| Formula | Space group | Case | Theory | Volume [Å³/atom] | experiment |
|---|---|---|---|---|---|
| Mo2S3Te | Imm2 | - | PBE+D3(BJ) | 19 | - |
| GaAlSb2 | P-4m2 | at 4 GPa | GGA-PBE | 28 | - |
| defect chalcopyrite zinc gallium selenide | I-4 | - | PET-OMAD-S (machine-learned potential) | 24 | - |
| TaVO5 | Pm | at 1.5 gigapascals | PET-MAD-S 1.6 (machine-learned potential) | 12 | TaVO5 (Pnma) at ambient pressure: volume 16.19 Å³/atom (diffraction) |
| CuAu-ordered GaAlN2 | P-4m2 | under biaxial strain of +3% in the (110) plane | PBE+D3(BJ) | 11 | - |
| Hg4MgSeTe4 | I-4 | - | r²SCAN | 34 | - |
| SrFe3Ge4O12 | C2 | - | PBE+U | 13 | - |
| Pb2SeTe | R-3m | -1% biaxial strain in the (0001) plane | GFN1-xTB (tight binding) | 28 | - |
| manganese selenide (MnSe) | R-3m | - | GGA-PBEsol | 19 | MnSe (P63mc): volume 24.70 Å³/atom (diffraction) |
| SnGeSi2O8 | Pmmm | - | PBE+D3 | 10 | - |
| Mg2CaHgTe4 | R3m | - | GGA-PBE | 29 | - |
| Cr2PBr2I | Pmm2 | spins alternating (010) planes | DFT-LDA | 23 | - |
| MnZnSb2O7 | C2 | +0.8% uniaxial strain along [010] | GGA-PBE | 15 | - |
| Ti3TaNb4Ru8 | P4mm | - | r²SCAN | 15 | - |
| lead metaantimonate (PbSb2O6) | P-31m | under biaxial strain of +1.5% in the (11-20) plane | GGA-PBE | 15 | unstrained PbSb2O6 (P-31m): volume 14.54 Å³/atom (diffraction) |
| Cu3PTe4 | I-42m | under biaxial strain of +2% in the (100) plane | r²SCAN | 26 | - |
| TiPd2Ir | Fm-3m | - | GGA-PBEsol | 15 | - |
| ScZrRu3Ni3 | P-4m2 | uniaxial strain ε = +0.8% along [110] | GGA-PBEsol | 14 | - |
| KNaTaNbO6 | Pmmm | - | MACE-MPA-0 (machine-learned potential) | 13 | - |
| cubic perovskite strontium cobaltite | Pm-3m | - | rSCAN | 11 | volume 11.23 Å³/atom (diffraction) |
| InGaP2 | Cm | - | MACE-MPA-0 (machine-learned potential) | 24 | - |
| Ca2BiTaO6 | I4/m | - | GGA-PBEsol | 14 | - |
| Mn3Ir | P6_3/mmc | under biaxial strain of +0.8% in the (10-10) plane | GGA-PBE | 12 | - |
| CoCuAl | F-43m | under biaxial strain of +1.5% in the (111) plane | MACE-MPA-0 (machine-learned potential) | 14 | - |
| Ba2ZrHfO6 | P4/mmm | - | GGA-PBE | 15 | - |
| CoAuAl | Pm | at 2.5 gigapascals | EAM (force field) | 15 | - |
| Ta3VO10 | Pm | - | MACE-MPA-0 (machine-learned potential) | 14 | - |
| NbGa2 | P6_222 | - | GGA-PBE | 17 | - |
| La3ScN | Pm-3m | - | GGA-PBEsol | 26 | - |
| Li2NbTaO6 | R-3 | R-3 ordered phase, 100% dissimilar pairs | SevenNet-l3i5 (machine-learned potential) | 12 | - |
| LaTiO2Te | P4/mmm | - | SevenNet-0 (machine-learned potential) | 19 | - |
| W4MoN5 | Amm2 | -1% uniaxial strain along [010] | GGA-PBE | 10 | - |